1. WSeTe in P63mc, #186, 2D slab, 3 layers: GGA-PBE (remark: doubtful) ionization potential 5.2 eV
2. Al6As3SbP2 (010) in Cm, #8, 18.1 Å film: MS2 ionization potential 5.4 eV
3. Cd3SSeTe (11-20) in P3m1, #156, 4.3 Å film: GGA-PBE ionization potential 5.6 eV
4. NbP (110) in I41md, #109, 8.2 Å film: revPBE ionization potential 3.8 eV
5. α-SnO in P4/nmm, sheet, 1 layer: DFT-LDA ionization potential 5.8 eV; vs measured: SnO (P4/nmm): ionisation energy 4.65 eV (film, p-type, measured in air, photoelectron spectroscopy in air)
6. In2GaAl2As5 in R3m, (11-20) surface, 8.3 Å film: DFT-LDA ionization potential 5.3 eV
7. InGaS3 (11-20) in R3c, #161, 6.4 Å film: r2SCAN meta-GGA ionization potential 6.5 eV
8. Ga4AlAs5 (11-20) in Cm, #8, 4.0 Å film: MS2 ionization potential 5.5 eV
9. In4S3Te3 in Cm, #8, 2D slab, 1 layer: PBE+D3(BJ) (remark: doubtful) ionization potential 5.3 eV
10. wurtzite ZnO (10-10), 14.2 Å film: GGA-PBEsol ionization potential 5.8 eV; vs measured: ionisation energy 8 eV ((10-10) face)
11. diamond cubic Si (111) in Fd-3m, #227, 6.3 Å film, hydrogen-capped: GGA-PBE ionization potential 4.9 eV
12. HfSiC2 (11-20) in R3m, #160, 9.9 Å film: PBE0@PBE ionization potential 4.5 eV
13. chalcopyrite CuAlS2 (110), 9.4 Å film: r2SCAN meta-GGA ionization potential 5.7 eV
14. r-BN in R3m, sheet, 2 layers: GGA-PBEsol (remark: doubtful) ionization potential 5.8 eV
15. In4P3As in Cm, (010) surface, 8.4 Å film: GGA-PBEsol ionization potential 5.3 eV
16. alpha-cristobalite SiO2 in P41212, (001) surface, 8.6 Å film: HSEsol ionization potential 9.2 eV; vs measured: SiO2 (amorphous): ionisation energy 9.4 eV
17. monoclinic Ga2O3 (100), 12.1 Å film: r2SCAN+D3(BJ) ionization potential 7.4 eV
18. ferroelectric LiTaO3 in R3c, (11-20) surface, 10.3 Å film: HSE06@PBE ionization potential 8.0 eV
19. MgZnO2 (11-20) in R3m, #160, 4.9 Å film: r2SCAN meta-GGA ionization potential 5.6 eV
20. SnS2, sheet: HSEsol ionization potential 7.5 eV
21. ZnSiN2 (11-20) in R-3m, #166, 7.1 Å film: PBE+D3(BJ) ionization potential 4.6 eV
22. hexagonal La2O3 (11-20), 7.8 Å film: HSE06@PBE ionization potential 5.1 eV
23. SnSeS (110) in Imma, #74, 8.0 Å film: DFT-LDA ionization potential 6.0 eV
24. WMoSe3S, 2D slab: r2SCAN meta-GGA (remark: doubtful) ionization potential 5.4 eV